Computed values

formula  space group  case  method  remark  calculated energy band gap [eV]  lab value
B31 NiSi  -  (001) in-plane biaxial strain of +2%  DFT (PBE)  -  0.0  unstrained NiSi (Pnma): band gap = 0 eV (metallic, no gap)
Fe3Co3Ga2C  P4mm, tetragonal  -  DFT (PBEsol)  -  0.0  -
KPb2PCl2  P-6m2  -  DFT (PBE)  -  0.4  -
Bi2SeTe2  R-3m  -  PBE+D3  doubtful: the gap is so narrow that the bands may be crossed or inverted  0.1  band gap = 0.3 eV (kawazulite, rhombohedral tetradymite-type, single crystal, 295 K, infrared reflectance with Kramers-Kronig analysis)
α-Si3N4  P31c, trigonal  uniaxial strain ε = -3% along [1-100]  r2SCAN meta-GGA  -  5.5  unstrained Si3N4 (P31c): optical gap = 5.6 eV (powder, diffuse reflectance edge)
SnSi7C8  P3m1  -2% uniaxial strain along [0001]  HSE06@PBE  -  1.9  -
ZrTiSi4  Pmmn  +1% biaxial strain in the (010) plane  DFT (PBE)  -  0.0  -
Ge2Sb2Se2Te3  Cm, monoclinic  (100) in-plane biaxial strain of +1.5%  DFT (PBEsol)  -  0.0  -
LuSbO3  R-3, rhombohedral  -  DFT (PBEsol)  -  2.8  -
rocksalt SrS  -  -  WC  -  2.4  band gap = 4.1 eV (298 K)
RuVCN  P3m1  -  DFT (PBE)  -  0.0  -
Sc2Ti2O7  C2/m, monoclinic  -  AM05  -  3.7  -
HfSiGe2  R3m, rhombohedral  -  WC  -  0.0  -
Hf3TiO8  Amm2, orthorhombic  keeping the Hf3ZrO8 lattice  r2SCAN meta-GGA  -  3.0  -
GeSi3O8  C2  -  HSE03  -  6.4  -
Sr2MgGe2O7  P-42_1m, tetragonal  uniaxial strain ε = -0.5% along [001]  DFT (PBEsol)  -  3.6  -